First-principles data

layered perovskite K2ZnF4 by HSE06 → calculated least direct gap 7.97 eV, density 3.33 g/cm³
CaGeN2 (space group #122) by HSEsol → energy of formation -0.78 eV per atom
LiSbS2 (space group #15) by HSE06 → calculated least direct gap 0.33 eV
Cu2MgSiS4 (space group Pmn21) by PBE → volume 19.1 Å³ per atom [expt.: volume 18.83 Å³/atom (293 K, diffraction)]
TiF3 (space group C2/c) by r2SCAN+U → calculated band gap 1.45 eV
BiCrO3 (space group #5) by r2SCAN+U → calculated band gap 0.33 eV [expt.: BiCrO3 (C2/c): band gap 2.7 eV (approximate value)]
Sr2Bi3 (space group #139) by r2SCAN → volume 37.3 Å³ per atom [expt.: Sr2Bi3 (Pnna): volume 35.03 Å³/atom (diffraction)]
BaPuO3 (space group Pm-3m) by r2SCAN → largest atomic moment 3.60 μB, magnetisation 0.00 T, lead of parallel spins over the best other order -39 meV per magnetic atom
CsHgF (space group #129) by r2SCAN+rVV10 → energy of formation -1.85 eV per atom
La2CdGeO6 (space group #148) by r2SCAN → calculated band gap 3.76 eV
defect chalcopyrite CdGa2Te4 by HSE06 → calculated least direct gap 2.01 eV
RbPbCl3 (space group Cmcm) by HSE06 → calculated band gap 4.13 eV
MAB phase Mn2AlB2 (space group #65) by r2SCAN with spin-orbit coupling, self-consistent → self-consistent anisotropy constant K in r2SCAN 0.19 MJ/m³, self-consistent anisotropy energy per magnetic atom in r2SCAN 0.028 meV
Ca3Zn5Ge (space group C2/m) by r2SCAN → volume 20.6 Å³ per atom
Yb2Sn (space group #194) by r2SCAN → energy of formation -0.73 eV per atom
KAlO2 (space group #122) by r2SCAN → energy to give off solid K2O 2.34 eV per formula unit
S2O7I6Cl4 (space group #1) by r2SCAN+D4 → energy above competing phases 27 meV/atom
LuBiTe2S (space group #160) by HSE06 → calculated band gap 0.94 eV
BaAuO2Br (space group Ama2), compare: mixture by LDA against the same mixture → energy in LDA above the mixture of its competing phases 247 meV per atom
Y6NiAl2 (space group #8) by r2SCAN → density 4.48 g/cm³, energy above competing phases 39 meV/atom, cohesive energy 4.35 eV/atom, states at Fermi level 0.92 per eV per atom
WZ GaAs, gap: HSE06, wavelength: 589, thickness: 500 by r2SCAN with independent particles and HSE06's gap, at long wavelengths → long-wave refractive index by independent particles 3.20, long-wave birefringence by independent particles 0.040 [expt.: GaAs (zincblende, F-43m): refractive index 3.65 (298 K)]
Sc2S3 (space group #62) by r2SCAN → energy of formation -2.08 eV per atom [expt.: Sc2S3 (Fddd): formation enthalpy -1171.5 kJ/mol (298 K)]
V2Ni3 (space group #71) by r2SCAN → volume 11.3 Å³ per atom
MnNbO4 (space group #109) by r2SCAN → energy of formation -2.55 eV per atom